Calculated properties

RuRh2Al3 (P4/mmm), same cell size and shape as RuRh2Ga3 by DFT (r2SCAN) → mean distance to the nearest neighbour 2.579 Å, mean distance from the Al site to its first shell of neighbours 2.730 Å
BaMgAsH (P4/nmm) by DFT (r2SCAN) → hole mass (harmonic mean over directions) 0.630 m_e, shear modulus (Hill average) 27.31 GPa, Young's modulus (Hill average) 66.58 GPa, elastic constant C11 96.79 GPa, elastic constant C12 12.37 GPa
Cs2AgBiBr6 (Fm-3m), under biaxial strain of +2% in the (111) plane by DFT (PBEsol) → theoretical band gap 1.1 eV [experiment: unstrained Cs2AgBiBr6 (double perovskite, Fm-3m): band gap = 1.95 eV]
Ta3WB3 (R3m), pressure: 3 GPa by MACE-MPA-0 (machine-learned potential) → volume 13 Å³ per atom
MgZr3O (Cmcm) by DFT (PBEsol) → lowest optical phonon at the zone centre (negative if imaginary) 96.20 cm⁻¹
ordered Ge1.5Sn0.5C3 (R3m) by rev-vdW-DF2 → volume 12 Å³ per atom
Sr2CaBi2 (Cmc21), under biaxial strain of +3% in the (001) plane by TASK → theoretical band gap 1.0 eV
ScRhCoSi2 (C2) by BEEF-vdW (remark: doubtful: it includes the strain energy of another functional's geometry) → energy of formation -0.8 eV per atom
LaPtIn4Ga2 (P4/mmm) by SCAN+rVV10 → density of states within about 0.2 eV of the Fermi level 0.271 states/eV per atom
AsNO2F6 (C2/m), at 1 GPa by DFT (r2SCAN) → theoretical smallest direct gap 4.259 eV
Ru2NiCuAl6 (Amm2) by DFT (r2SCAN) → density of states within about 0.2 eV of the Fermi level 0.447 states/eV per atom
HfFe4Pd (F-43m) by hybrid DFT (HSE06) → density of states within about 0.2 eV of the Fermi level 0.459 states/eV per atom, spin polarisation near the Fermi level -27.03 %, shear modulus (Hill average) 73.13 GPa, Young's modulus (Hill average) 186.9 GPa, elastic constant C11 228.3 GPa, elastic constant C12 96.00 GPa
MgBe3Se4 (P-43m), under biaxial strain of -3% in the (001) plane by DFT (PBEsol) → hole mass (harmonic mean over directions) 0.426 m_e, energy relative to the unstrained cell 11.94 meV/atom, mean in-plane stress, positive in tension -3.424 GPa
MnTe (P63/mmc) by DFT-LDA (remark: not the ground state; doubtful: it relaxed to a cell whose proportions differ from the given one's by over 8%) → density of states within about 0.2 eV of the Fermi level 0.953 states/eV per atom, mean Fermi velocity 3.243 10⁵ m/s, largest spin moment on one atom 0.000 μB [experiment: ordered moment = 4.62 μB (for Mn, at 2 K, by neutron diffraction, on a single crystal)]
MgCd3O4 (Cmmm), Immm order by hybrid DFT (HSE06) → theoretical band gap 1.3 eV
RuCuCo (Pmm2) by DFT-LDA (remark: doubtful: it includes the strain energy of another functional's geometry) → energy of formation 0.3 eV per atom
In3PAs2 (P4/mmm) by OFR2 → density of states within about 0.2 eV of the Fermi level 0.435 states/eV per atom
ZrMo2O8 (P-3m1) by DFT-LDA → energy of formation -2.6 eV per atom
Ru3Ge4 (C2/m), same cell size and shape as Ni3Ge4 by DFT (r2SCAN) → mean distance to the nearest neighbour 2.360 Å, mean distance from the Ru site to its first shell of neighbours 2.488 Å
Ru4IrNiAl6 (P4mm) by SevenNet-l3i5 (machine-learned potential) → bulk modulus 199 GPa
perovskite MgGeO3 by DFT-LDA → mean electron mass 0.40 electron masses
LaNiSb (P63/mmc), under biaxial strain of +2.4% in the (10-10) plane by PET-OMat-S (machine-learned potential) → energy relative to the unstrained cell 8.835 meV/atom, mean in-plane stress, positive in tension 2.289 GPa
CS2 (P42/mnm) by vdW-DF (remark: without LO-TO splitting) → top optical phonon 1483 cm⁻¹ [experiment: CS2 (Cmce): highest zone-centre phonon = 1530 cm⁻¹ (ATR infrared)]
bismite (Bi2O3), -1% uniaxial deformation along [100] by hybrid DFT (HSE06) → theoretical smallest direct gap 3.549 eV [experiment: unstrained Bi2O3 (β, tetragonal, P-421c): band gap = 2.58 eV]